Calculated properties

DFT (PBE) run on CrSi3Zr4 [I4/mcm, tetragonal] finished: highest magnetic moment on any atom = 1.35 μB, saturation magnetisation μ_0M_s = 0.00 T, absolute DOS spin polarization at EF = 0.0 %, magnetic energy difference ΔE = E_other − EFM (lowest-energy other order) = -7 meV per magnetic atom
DFT (PBE) run on MnNbRu2 [Fm-3m, cubic] finished: highest magnetic moment on any atom = 3.46 μB, saturation magnetisation μ_0M_s = 0.80 T, absolute DOS spin polarization at EF = 72 %, magnetic energy difference ΔE = E_other − EFM (lowest-energy other order) = 12 meV per magnetic atom
DFT (PBE) run on copper manganese antimonide (MnCuSb) [P4/nmm, tetragonal] finished: highest magnetic moment on any atom = 3.74 μB, saturation magnetisation μ_0M_s = 0.00 T, absolute DOS spin polarization at EF = 0.0 %, magnetic energy difference ΔE = E_other − EFM (lowest-energy other order) = -48 meV per magnetic atom; vs experiment: MnCuSb (F-43m): ordered moment 3.4 μB (for Mn, 10 K, time-of-flight neutron powder diffraction refinement)
r2SCAN+U run on Al2CeLaO6 [R32, rhombohedral] (remark: the magnetic order is undecided) finished: highest magnetic moment on any atom = 0.95 μB, saturation magnetisation μ_0M_s = 0.11 T, magnetic energy difference ΔE = E_other − EFM (lowest-energy other order) = 0.0 meV per magnetic atom
r2SCAN meta-GGA run on 12R-Ba4Mn3NbO12 finished: highest magnetic moment on any atom = 2.28 μB
r2SCAN+U run on Cr3O8 [Pnnm, orthorhombic] finished: highest magnetic moment on any atom = 1.67 μB, saturation magnetisation μ_0M_s = 0.15 T, magnetic energy difference ΔE = E_other − EFM (lowest-energy other order) = 6 meV per magnetic atom
r2SCAN meta-GGA run on FeHf2Si2 [Immm, orthorhombic] finished: highest magnetic moment on any atom = 2.12 μB, saturation magnetisation μ_0M_s = 0.00 T, absolute DOS spin polarization at EF = 0.0 %, magnetic energy difference ΔE = E_other − EFM (lowest-energy other order) = -54 meV per magnetic atom
r2SCAN+U run on ClCoO3Sr2 [P2/c, monoclinic] finished: highest magnetic moment on any atom = 2.82 μB, saturation magnetisation μ_0M_s = 0.00 T, magnetic energy difference ΔE = E_other − EFM (lowest-energy other order) = -176 meV per magnetic atom; vs experiment: ClCoO3Sr2 (P4/nmm): ordered moment 2.82 μB (for Co, 3 K, neutron powder diffraction)
r2SCAN meta-GGA run on GdIr3B2 [P6/mmm] (remark: the magnetic order is undecided) finished: highest magnetic moment on any atom = 7.18 μB, saturation magnetisation μ_0M_s = 0.00 T, absolute DOS spin polarization at EF = 0.0 %, magnetic energy difference ΔE = E_other − EFM (lowest-energy other order) = -3 meV per magnetic atom
r2SCAN meta-GGA run on AlFeO8P2 [C2, monoclinic] finished: highest magnetic moment on any atom = 3.77 μB, saturation magnetisation μ_0M_s = 0.00 T, magnetic energy difference ΔE = E_other − EFM (lowest-energy other order) = -8 meV per magnetic atom
DFT (PBE) run on KCrS2 [Fd-3m] finished: highest magnetic moment on any atom = 2.85 μB, saturation magnetisation μ_0M_s = 0.43 T, magnetic energy difference ΔE = E_other − EFM (lowest-energy other order) = 30 meV per magnetic atom; vs experiment: KCrS2 (R-3m): ordered moment 3.04 μB (for Cr, powder neutron diffraction)
r2SCAN+U run on AlBaCoO4 [Pm, monoclinic] finished: highest magnetic moment on any atom = 2.82 μB, saturation magnetisation μ_0M_s = 0.00 T, magnetic energy difference ΔE = E_other − EFM (lowest-energy other order) = -98 meV per magnetic atom
r2SCAN meta-GGA run on CrSe4V3 [P2/m, monoclinic] finished: highest magnetic moment on any atom = 3.48 μB, saturation magnetisation μ_0M_s = 0.08 T, magnetic energy difference ΔE = E_other − EFM (lowest-energy other order) = -175 meV per magnetic atom
r2SCAN meta-GGA run on K2FeVF6 [Fm-3m] (remark: the magnetic order is undecided) finished: highest magnetic moment on any atom = 3.37 μB, saturation magnetisation μ_0M_s = 0.00 T
r2SCAN meta-GGA run on ClEu2F2H [Pmn21, orthorhombic] finished: highest magnetic moment on any atom = 6.75 μB, saturation magnetisation μ_0M_s = 1.58 T, magnetic energy difference ΔE = E_other − EFM (lowest-energy other order) = 1 meV per magnetic atom
r2SCAN+rVV10 run on Ag2EuSe4Sn [I222, orthorhombic] (remark: the magnetic order is undecided) finished: highest magnetic moment on any atom = 6.91 μB, saturation magnetisation μ_0M_s = 0.00 T, magnetic energy difference ΔE = E_other − EFM (lowest-energy other order) = -2 meV per magnetic atom